HSE06 gives Rb2AuF (Cmcm, #63) a mean atomic volume of 31.5 A^3/atom. Measurements on unstrained SiC (8-layer polytype, P63mc) find a volume of 10.34 Å³/atom (diffraction). r²SCAN+D3(BJ)-ATM gives 8H-SiC (P63mc) (-3% uniaxial strain along [1-100]) a mean atomic volume of 10.0 A^3/atom.